With PET-OMAD-S (machine-learned potential), we obtain for Ca4Se3S [Pm-3m] a bulk modulus K of 52 GPa.
With DFT (LDA), we obtain for anti-rutile dititanium nitride (+0.8% uniaxial strain along [110]) a calculated band gap of 0.0 eV.
Calculations on bcc elemental potassium (at 2 GPa) with DFT-PBEsol yield a bulk modulus K of 10 GPa. Experiment gives K (bcc, Im-3m) at ambient pressure a bulk modulus of 3.3 GPa.
With DFT (LDA), we obtain for AgTi2 [I4/mmm] a density of states within about 0.2 eV of the Fermi energy of 0.777 states/eV per atom and a ⟨vF⟩ of 3.196 10⁵ m/s.
Calculations on VTa2B6 [R-3m] with DFT-PBE yield a density of states within about 0.4 eV of the Fermi energy of 0.407 states/eV per atom and a ΔE_mix vs. P6/mmm TaB2 and P6/mmm VB2 of 10.77 meV per atom.
Calculations on AlB2-type VB2 [P6/mmm] with DFT-PBE yield a wavenumber of the lowest-lying optical phonon at the Brillouin zone centre (negative if imaginary) of 467.4 cm⁻¹.
With MS2, we obtain for SiGeO4 [Cmmm] a V/N of 9 Å³/atom.
With GFN1-xTB (tight binding), we obtain for B1 lead monoselenide a V/N of 26 Å³/atom. In the lab, it shows a volume of 28.67 Å³/atom (298 K, diffraction).
With PBEsol+D3(BJ), we obtain for GaBPSb [P3m1] (+1% biaxial strain in the (0001) plane) (remark: doubtful) an electron effective mass m* of 0.32 m_e.
With DFT-PBEsol, we obtain for B2 CdSc [Pm-3m] (remark: without LO-TO splitting) an ω_max(Γ) of 178 cm⁻¹.
Calculations on BPSe4 [I-4] with DFT-PBEsol yield a formation energy of -0.1 eV per atom.
With DFT-PBEsol, we obtain for TiN (titanium(III) nitride) [Fm-3m] (on the lattice of HfN) a density of states within about 0.2 eV of the Fermi energy of 0.545 states/eV per atom, a ⟨vF⟩ of 5.802 10⁵ m/s, an orientationally averaged unscreened plasma frequency of 6.591 eV and a (ρλ)_avg over directions of 6.796 10⁻¹⁶ Ω m². In experiments on unstrained TiN (Fm-3m), the plasma energy is 7 eV.
Calculations on rock-salt NaBr [Fm-3m] (-0.5% biaxial strain in the (110) plane) with DFT (r2SCAN) yield an orientationally averaged effective hole mass (harmonic average) of 1.035 m_e, a strain energy per atom of 0.215 meV per atom and a mean in-plane stress σ∥ (positive = tensile) of -0.223 GPa.
With DFT-PBEsol, we obtain for ZnCd2Te3 [I-4m2] a bulk modulus K of 44 GPa.
Calculations on defect chalcopyrite mercury gallium sulfide [I-4] with DFT-PBEsol yield a calculated band gap of 1.6 eV. As measured, HgGa2S4 (I-4) has a band gap of 2.79 eV (indirect).
With DFT-PBE, we obtain for Al2PAs [P-4m2] a calculated lowest direct band-gap energy E_dir of 1.486 eV.
Calculations on M'-yttrium orthotantalate with DFT-PBEsol yield a bulk modulus K of 156 GPa.
With DFT-PBEsol, we obtain for Pb2BaAs2 [P-3m1] a formation energy of -0.4 eV per atom.
With DFT (r2SCAN), we obtain for VTa2N3 [P-62m] (remark: without LO-TO splitting) an ω_max(Γ) of 709 cm⁻¹.
Calculations on LaRu2 [P6/mmm] with DFT-PBEsol yield a calculated band gap of 0.0 eV. Measurements on LaRu2 (Laves, Fd-3m) find a band gap of 0 eV (a metal, no gap).
With WC, we obtain for double perovskite caesium sodium bismuth chloride (remark: doubtful: it includes the strain energy of another functional's geometry) a formation energy of -1.7 eV per atom.
With SCAN, we obtain for L12 SnPt3 (at 12 GPa) a calculated band gap of 0.0 eV.
With PBE+rVV10L, we obtain for fluorite-type cobalt disilicide a V/N of 13 Å³/atom. As measured, it has a volume of 12.87 Å³/atom (diffraction).
Calculations on alpha-lithium aluminium oxide (at 3 GPa) with DFT-PBEsol yield a calculated band gap of 6.5 eV.
With DFT-PBEsol, we obtain for Fe4VNb3Sb4 [P-43m] a bulk modulus K of 182 GPa.
Calculations on Heusler SnPd2Sc [Fm-3m] with DFT-PBEsol (remark: without LO-TO splitting) yield an ω_max(Γ) of 211 cm⁻¹.
With GLLB-SC, we obtain for Al2InBN4 [P-42m] (+1% uniaxial strain along [001]) an electron effective mass m* of 0.28 m_e.
Calculations on MgMoN2 [P63/mmc] (-1% biaxial strain in the (0001) plane) with DFT-PBEsol yield a wavenumber of the lowest-lying optical phonon at the Brillouin zone centre (negative if imaginary) of 125.1 cm⁻¹, an isotropic average of the lattice thermal conductivity tensor at 300 K of 61.69 W/m-K, a lattice thermal conductivity perpendicular to the c axis at 300 K of 76.62 W/m-K, a lattice thermal conductivity κL along c at 300 K of 31.84 W/m-K and an average κL at 300 K (isotopically pure) of 77.00 W/m-K.
With DFT-PBEsol, we obtain for Cr3V [Fm-3m] a density of states within about 0.4 eV of the Fermi energy of 0.596 states/eV per atom, a Hill shear modulus of 107.9 GPa, an E_VRH of 284.6 GPa, an ω_max(Γ) of the simulation cell of 333.0 cm⁻¹, an isotropic Poisson ratio (VRH) of 0.319 and an aggregate compressional wave velocity VP of 7.366 km s⁻¹.
Calculations on RuNiGe2 [P4/mmm] with PET-OMat-S (machine-learned potential) yield a formation energy of -0.1 eV per atom.
Calculations on In2ScNa3S6 [C2/m] with revTPSS (remark: doubtful: it includes the strain energy of another functional's geometry) yield a formation energy of -1.2 eV per atom.
With SCAN, we obtain for Li2AuGa [F-43m] a density of states within about 0.2 eV of the Fermi energy of 0.279 states/eV per atom and a ⟨vF⟩ of 10.99 10⁵ m/s.